DFT results

crystal; symmetry; system; theory; remark; result; measured
NiClI; R3m; ultrathin sheet, 1 layer; HSE06; doubtful; electron affinity χ 3.6 eV; -
MgIn₂S₄; I4₁/amd; Na substitutional on Mg (Na_Mg), 1 in 4; HSE06; -; "calculated largest spacing between adjacent energy levels near the Fermi level 2.522 eV; calculated E_gap (HOMO-LUMO) 0.000 eV; cell spin magnetic moment 1 μB; maximum site-projected spin moment 0.111 μB"; -
Ru₄CoNiAl₆; Cmmm; -; r²SCAN; -; calculated band-gap energy 0.0 eV; -
RhCuAl₂; P4/mmm; -; PBE; -; bulk modulus K 150 GPa; -
Sn2Si3CGe4; Imm2; (010) surface, 4.0 Å film; PBEsol; -; E_vac − E_F 4.4 eV; -
YNbO₄; P2/c; (001) slab, 7.9 Å film; PBE0@PBE; -; calculated band-gap energy 6.3 eV; bulk YNbO4 (C2/c): band gap = 4.1 eV
BiSbTe3; -; neutral Te-on-Bi antisite in a sheet, 20-atom cell, from the pure elements; MACE-MPA-0 (machine-learned potential); -; ΔE_f 1.1 eV; -
α-GeS; -; ultrathin sheet, 2 layers; GLLB-SC; -; calculated minimum direct band gap 2.560 eV; bulk GeS (Pnma): smallest direct gap = 1.59 eV (single crystal, 295 K, photoreflectance)
TaRuN; P4/nmm; -; PET-MAD-S 1.6 (machine-learned potential); -; "VRH shear modulus G 156.5 GPa; modulus of elasticity (Hill average) 392.0 GPa; single-crystal elastic constant C11 451.1 GPa; single-crystal elastic constant C12 243.6 GPa; single-crystal elastic constant C13 147.0 GPa; single-crystal elastic constant C33 416.5 GPa"; -
HfSnSe₂Te₂; Pm; ultrathin sheet, 1 layer; PBE+D3(BJ); -; E_form -0.5 eV/atom; -
Ag₃NbSe₄; P4̄3m; -; r²SCAN; -; lattice parameter along the a axis 6.197 angstrom; -
SrCuSb; P6₃/mmc; (112̄0) slab, 6.7 Å film; r²SCAN; -; calculated minimum direct band gap 0.581 eV; -
Sc₂AlN₃; Immm; neutral vacancy on the Sc sublattice (V_Sc), 30-atom cell; PBE; doubtful; "cell spin magnetic moment 0.192 μB; maximum site-projected spin moment 0.024 μB"; -
SrMn₂As₂; P3̄m1; -; PBE; not the ground state; "density of states within about 0.2 eV of the Fermi energy 0.737 states/eV per atom; near-E_F spin polarization -13.06 %; maximum site-projected spin moment 2.813 μB"; SrMn2As2 (trigonal CaAl2Si2-type, P-3m1): ordered moment = 3.6 μB (for Mn, neutron diffraction)
Sb₂SeTe₂; R3m; ultrathin sheet, 3 layers; r2SCAN+D3(BJ); doubtful; electron affinity χ 4.1 eV; -
BaTaS₃; P6₃/mmc; (101̄0) slab, 17.7 Å film; PBE; -; E_vac − E_F 2.9 eV; -
SrBi3; -; (111) film, about 12 Å thick, with P for the outermost Bi; PBE+D3(BJ); doubtful; density of states within about 0.2 eV of the Fermi energy 0.554 states/eV per atom; -
2H-MoSe₂; -; Sb substitutional on Mo (Sb_Mo), 1 in 8; HSE06; -; "calculated E_gap (HOMO-LUMO) 0.000 eV; cell spin magnetic moment 1 μB; maximum site-projected spin moment 0.287 μB"; -
Rb₂FCl; P4/mbm; -; PBEsol; -; calculated band-gap energy 4.3 eV; -
SrPbZrTiO₆; Pm; -; SevenNet-l3i5 (machine-learned potential); doubtful: the cell and its end members may not have kept one structure; E_mix (ref. Pb₂ZrTiO₆ and Sr₂ZrTiO₆, both Pmm2) -3.234 meV per atom; -
cubic CsO₄Cl; -; (001) slab, 4.0 Å film; LDA; -; electron affinity χ 1.6 eV; -
TaIrTe₄; -; ultrathin sheet; LAK; -; valence band maximum below the vacuum level 4.4 eV; -
CuPt-ordered GaP₀.₅As₀.₅; -; (112̄0) slab, 5.9 Å film; PBEsol+D3; -; surface energy σ 1.0 J/m²; -
kawazulite (Bi₂Te₂Se); -; ultrathin sheet, 3 layers; r2SCAN+D3(BJ); -; hole effective mass (harmonic mean over directions) 1.155 m_e; -
ordered ZrVS₁.₅Se₂.₅; -; ultrathin sheet; r²SCAN; doubtful: it includes the strain energy of another functional's geometry; E_form -1.2 eV/atom; -
Ga₂AlP₂As; P3m1; (112̄0) slab, 7.8 Å film; PBE0@PBE; -; calculated band-gap energy 2.5 eV; -
HfZrRu2; Fm-3m; -; PBE; -; "density of states within about 0.4 eV of the Fermi energy 0.323 states/eV per atom; ħω_p (directional average) 4.151 eV; direction-averaged ρλ 20.44 10⁻¹⁶ Ω m²; E_mix (ref. ZrRu and HfRu, both Pm3̄m) 1.248 meV per atom"; -
BaMg₂Bi₂; P3̄m1; In substitutional on Mg (In_Mg), under +1.5% of biaxial strain in the (0001) plane, 16.7% In; PBEsol+D3(BJ); -; calculated E_gap (HOMO-LUMO) 0.000 eV; -
TiTaCN; R3m; (11-20) surface, 7.7 Å film; PBE; doubtful: it includes the strain energy of another functional's geometry; surface energy σ 3.1 J/m²; -
ordered La₂Hf₁.₅Zr₀.₅O₇; R3̄m; -; PBE; -; E_form -3.5 eV/atom; -
L10 AuAg; P4/mmm; (110) slab, 10.3 Å film; PBE; -; "⟨d_NN⟩ 2.885 angstrom; height difference between the highest and lowest nuclei in the film 8.274 angstrom; shortest interatomic distance 2.854 angstrom"; -
Si2CGe; P3m1; (11-20) surface, 6.8 Å film; PBEsol; -; valence band maximum below the vacuum level 4.5 eV; -